DFT results

Q: What does PBE0@PBE give for a 2D form of WMoSeTe3 in #6 (2 layers)?
A: The calculated band gap is 2.01 eV.

Experiment gives WMoS2Se2 (alloy, P63/mmc) an optical gap of 1.74 eV (nanostructure, UV-Vis absorbance).
Task: estimate the rev-vdW-DF2 result for substitutional Re on the Mo site in WMoS2Se2 in #156 (1 in 4).
Answer: calculated largest spacing between adjacent energy levels near the Fermi level 0.405 eV and calculated HOMO-LUMO gap 0.000 eV

Q: What does LAK give for B substituting for C in Si5C in I-4m2 (1 in 5) (remark: doubtful)?
A: The DOS within ~0.4 eV of EF is 0.130 states/eV per atom.

Q: What does r2SCAN+rVV10 give for a neutral Ba vacancy in Ba2ZrTiO6 in #225 (40-atom cell, from the pure elements)?
A: The formation energy E_f is 10.05 eV.

Experiment gives bulk Sc2O3 (cubic, Ia-3) a band gap of 6.0 eV.
Q: What does GGA-PBEsol give for the (0001) surface of Sc2O3 in R-3c (7.1 Å film)?
A: The calculated band gap is 4.82 eV.

Task: estimate the GGA-PBEsol result for Cd2Zn6S6TeSe in #6.
Answer: formation energy from the elements -0.65 eV per atom

Task: estimate the GGA-PBEsol result for a (100)-oriented surface of Sc5AlN6 in #12 (13.2 Å film).
Answer: γ_surf 1.22 J/m²

Task: estimate the DFT-LDA result for a 2D form of PbO in #129 (4 layers).
Answer: valence band maximum below the vacuum level 4.46 eV

When SrBiO2Cl (Cmcm) is measured, the band gap is 3.5 eV (powder).
Task: estimate the PBE0 result for SrBiO2Cl in #63.
Answer: calculated Eg^dir 5.328 eV

Q: What does HSE give for neutral antisite Sb on the Bi sublattice (site 1 of 3) in a sheet of Bi3SbTe6 (20-atom cell)?
A: The calculated largest spacing between adjacent energy levels near the Fermi level is 1.133 eV and the calculated HOMO-LUMO gap is 1.133 eV.

Task: estimate the GGA-PBEsol result for neutral antisite Ir on the Sc sublattice in C15 ScIr2 (24-atom cell).
Answer: average outward displacement of the defect's nearest neighbors -0.060 Å and largest displacement of a host atom 0.170 Å

Task: estimate the optB88-vdW result for the (001) surface of orthorhombic NiGe in Pnma (8.6 Å film).
Answer: DOS within ~0.2 eV of EF 0.499 states/eV per atom

Q: What does PET-OMat-S (machine-learned potential) give for a 2D form of MoSeTe in #186 (1 layer) (remark: doubtful: it includes the strain energy of another functional's geometry)?
A: The formation energy from the elements is -0.46 eV per atom.

Q: What does HSE give for a neutral Mg vacancy in a sheet of CaMg2I6 (27-atom cell) (remark: doubtful)?
A: The calculated largest spacing between adjacent energy levels near the Fermi level is 2.157 eV.

Task: estimate the GGA-PBE result for TeSe in #5.
Answer: formation energy from the elements 0.00 eV per atom

Task: estimate the DFT-LDA result for substitutional Ni on the Al site (next to 1 As and 3 P) in Ga3Al2P3As2 in #8 (1 in 6) (remark: doubtful: the moment doesn't fit the electron count, so bands are partly filled on this k-mesh).
Answer: calculated largest spacing between adjacent energy levels near the Fermi level 0.904 eV and calculated HOMO-LUMO gap 0.000 eV

Q: What does GGA-PBE give for Cd substituting for Al in PtCuAl4 in I422 (1 in 16)?
A: The lattice constant a is 6.171 Å, the lattice parameter c is 5.016 Å, the average distance from the dopant site to its 15 nearest neighbors is 3.063 Å and the lattice volume change on a per-atom basis is 1.608 %.

Q: What does GGA-PBE give for substitutional Au on the Ni site (site 7 of 8) in ordered Ni2Ge0.25Si0.75 in #6 (12.5% Au)?
A: The DOS within ~0.4 eV of EF is 0.448 states/eV per atom.

Q: What does MACE-MPA-0 (machine-learned potential) give for the (10-10) surface of L11 NiCu in R-3m (4.3 Å film)?
A: The γ_surf is 1.87 J/m².

Task: estimate the GGA-PBEsol result for Ni2Pt2GeSi3 in #6 (remark: doubtful: it includes the strain energy of another functional's geometry).
Answer: formation energy from the elements -0.57 eV per atom

Q: What does r²SCAN give for a neutral Ni vacancy (next to 2 In, 6 Ni and 3 Sb) in Ni4InSb in #187 (36-atom cell)?
A: The DOS within ~0.4 eV of EF is 0.636 states/eV per atom.

Task: estimate the GGA-PBE result for the (11-20) surface of InScO3 in R3c (8.2 Å film).
Answer: nearest-neighbor distance averaged over all atoms 2.058 Å, z_max − z_min of the slab's atomic positions 7.404 Å and minimum distance between any two atoms 1.915 Å

Q: What does GGA-PBE give for Ga2SeS in Pmn21?
A: The atomic volume is 25.6 Å3/atom.

Task: estimate the PBE+D3(BJ) result for a (11-20)-oriented surface of ordered CdS0.5Se0.5 in #156 (8.6 Å film).
Answer: valence band maximum below the vacuum level 5.98 eV